DFT results

monoclinic AuAl2S3I (space group Cm, no. 8); hybrid DFT (HSE06); volume: 24.3 Å³/atom
monoclinic Ag4AlGa3S8 (space group C2, no. 5); hybrid DFT (HSE06); volume: 21.6 Å³/atom
orthorhombic C2Cl3N (space group Cmc21, no. 36), 3 GPa; PET-OMat-S+D3(BJ) (machine-learned potential); volume: 17.3 Å³/atom
monoclinic C5H8Te3 (space group C2/c, no. 15), 4 GPa; PET-MAD-S 1.6+D3(BJ) (machine-learned potential); volume: 12.0 Å³/atom
tetragonal LuScCu2O2Se2 (space group P4mm, no. 99), 5 GPa; DFT (r2SCAN); volume: 14.6 Å³/atom
SbGaO3 (space group Cm); DFT-PBEsol; volume: 12.9 Å³/atom
Ti2V2C3 (space group C2/m), -1.5% biaxial strain in the (001) plane; GFN1-xTB (tight binding); volume: 9.8 Å³/atom
rock-salt tin monosulfide (space group Fm-3m, no. 225), 4.5 GPa; DFT (LDA); volume: 21.6 Å³/atom; vs measured: SnS (Fm-3m) at ambient pressure: volume 24.39 Å³/atom (diffraction)